First-principles data

Within DFT-r2SCAN, the (11-20) surface of SrAgCu2 [R3m] (8.6 Å film) is found to have a near-Fermi-level density of states (DOS, window half-width ≈ 0.2 eV) of 0.407 states/eV per atom. ordered HgS0.5Se0.5 [I-42d, tetragonal] was studied in DFT-PBEsol, where its bulk modulus B0 equals 56 GPa. a Ti6Ga2As(10-10) slab [P-62m, hexagonal] (18.1 Å thick film) was studied in rMS-RPBEl, where its WF equals 3.88 eV. ordered BaMg2Sb0.5As0.5Bi [Cm, monoclinic] was studied in GAM, where its mean atomic volume equals 34.2 Å³/atom. Within LAK, LiMgH3 [R-3] (remark: doubtful: it includes the strain energy of another functional's geometry) is found to have a formation enthalpy of -0.35 eV atom⁻¹. Within DFT-r2SCAN, a Pt3In(0001) slab [P6_3/mmc, hexagonal] (11.5 Å thick film) is found to have a WF of 5.11 eV. a VNi3(001) slab [Pmmn, orthorhombic] (8.7 Å thick film) was studied in HSE12, where its near-Fermi-level density of states (DOS, window half-width ≈ 0.2 eV) equals 0.444 states/eV per atom. Within DFT (LDA), manganese-site copper in MoMnFeAl [P4mm, tetragonal] (substitution level 1/8) is found to have a near-Fermi-level density of states (DOS, window half-width ≈ 0.4 eV) of 0.705 states/eV per atom. Within DFT-HSE06, Ca2RhAgN [P4/mmm, tetragonal] is found to have a near-Fermi-level density of states (DOS, window half-width ≈ 0.4 eV) of 0.314 states/eV per atom. Within DFT-PBEsol, a (110)-oriented film of YAg2In (approximately 10 Å thick, with Cu on the outermost Ag sites) is found to have a near-Fermi-level density of states (DOS, window half-width ≈ 0.2 eV) of 0.544 states/eV per atom. a CoPd4Ni3(11-20) slab [P3m1, trigonal] (6.6 Å thick film) was studied in DFT-r2SCAN, where its magnetic moment equals 0.73 μB per atom. Within r²SCAN+D3(BJ), a neutral cadmium vacancy defect (site 1 of 2) in ordered Mg0.5Cd0.5S0.75Te0.25 [R3m, rhombohedral] (32-atom supercell, referenced to the pure elements) (remark: doubtful: it includes the strain energy of another functional's geometry) is found to have a ΔEf of 4.11 eV. A neutral titanium-on-niobium antisite defect in Ti3Nb2Al2C3 [R-3m, rhombohedral] (40-atom supercell) was studied in DFT-HSE06, where its near-Fermi-level density of states (DOS, window half-width ≈ 0.4 eV) equals 0.273 states/eV per atom. As measured, YNbO4 (C2/c) has a volume of 12.22 Å³/atom (diffraction). fergusonite YNbO4 [C2/c, monoclinic] was studied in SevenNet-0 (machine-learned potential), where its mean atomic volume equals 12.8 Å³/atom. Within DFT-HSE06, neutral interstitial hydrogen in Zr4C3P [P6_3/mmc, hexagonal] (48-atom supercell) is found to have a near-Fermi-level density of states (DOS, window half-width ≈ 0.4 eV) of 0.160 states/eV per atom. BaCuSe2 [P4/nmm] was studied in DFT-r2SCAN, where its mean atomic volume equals 25.6 Å³/atom. Within vdW-DF3-opt2, CoNbGe2 [P4/nmm, tetragonal] is found to have a near-Fermi-level density of states (DOS, window half-width ≈ 0.2 eV) of 0.551 states/eV per atom. A (101) film of LaY2Sc2 (about 12 Å thick (on the ordered crystal's own axes), with Zr for the outermost Sc) was studied in DFT-r2SCAN, where its WF equals 2.98 eV. Zn6AgTi7O21 [R3] (far pair) was studied in TM, where its cell spin magnetic moment equals 2 μB and its maximum local spin moment equals 0.656 μB. Within DFT-r2SCAN, HfTa2Zr3GaBi2 [Amm2, orthorhombic] is found to have a computed electronic band gap of 0.00 eV. Within DFT (LDA), the (11-20) surface of MgAs2O6 [P-31m] (9.6 Å film) is found to have an IP of 7.86 eV. Within DFT (LDA), a neutral palladium vacancy defect (next to 8 Pd and 4 Ta) in TaPd6Bi [P4/mmm, tetragonal] (32-atom supercell) is found to have a near-Fermi-level density of states (DOS, window half-width ≈ 0.4 eV) of 0.569 states/eV per atom. Within r²SCAN+SOC, a NbAu2(11-20) slab [P6/mmm, hexagonal] (9.2 Å thick film) is found to have a specific surface energy of 1.94 J/m^2. ordered HfSSe0.25Te0.75 [P3m1, trigonal] was studied in rev-vdW-DF2, where its near-Fermi-level density of states (DOS, window half-width ≈ 0.4 eV) equals 0.257 states/eV per atom. a LaRhAsF(101) slab [P4/nmm, tetragonal] (10.9 Å thick film) was studied in DFT (LDA) (remark: doubtful: it includes the strain energy of another functional's geometry), where its specific surface energy equals 1.30 J/m^2. Within PET-MAD-S 1.6 (machine-learned potential), ordered W0.5Mo0.5GeSi [Amm2, orthorhombic] is found to have a bulk modulus B0 of 184 GPa. Within DFT-r2SCAN, a neutral Cr vacancy in MgMnCr4Se8 [F-43m] (28-atom cell) is found to have a cell spin magnetic moment of 28 μB and a maximum local spin moment of 4.278 μB. Within PET-OMat-S (machine-learned potential), gallium-site ruthenium in rock salt GaN (substitution level 1/16) is found to have a substitutional energy of 2.44 eV. Within DFT-r2SCAN, a Ba5Ca(10-10) slab [P-62m, hexagonal] (6.4 Å thick film) (remark: doubtful: the cells may differ in a second way, such as a distortion that only some of them made, so their differences needn't come from the stated change) is found to have a WF of 2.35 eV. Within HISS, a neutral lanthanum interstitial in CaLa2Te3 [P-3m1, trigonal] (24-atom supercell) is found to have a near-Fermi-level density of states (DOS, window half-width ≈ 0.4 eV) of 0.434 states/eV per atom. Within DFT-PBEsol, Ir substituting for Ru in RuO2 [Pa-3] (1 in 8) is found to have a substitutional energy of 0.58 eV. As measured, ZnTe (F-43m) has an electron affinity of 3.5 eV (300 K). Within rVV10, a 2D slab of ZnTe [R-3m, rhombohedral] (3-layer stack) is found to have a conduction band minimum below the vacuum level of 4.57 eV.